First-principles data

[LDA] SnZr₂WS₈ [P3m1]: volume = 19.9 Å³ per atom
[r2SCAN] Cd₇ZnSe₈ [P3m1]: volume = 28.1 Å³ per atom
[PBEsol] BVO₄ [I4̄], +0.8% uniaxial strain along [110]: volume = 15.2 Å³ per atom
[SevenNet-l3i5 (machine-learned potential)] LiAlSn₂O₆ [Pmm2]: volume = 12.6 Å³ per atom
[vdW-DF2] LaOI [P4/nmm]: volume = 29.3 Å³ per atom [experimental value: volume 26.12 Å³/atom (diffraction)]
[LAK] Nb₆AlAs [Pm3̄]: volume = 18.1 Å³ per atom
[PBE] Fe₂CoNi [P2/m]: volume = 11.3 Å³ per atom
[PBEsol] LaAs [P6₃/mmc], started as NiAs type: volume = 29.5 Å³ per atom [experimental value: LaAs (Fm-3m): volume 28.72 Å³/atom (diffraction)]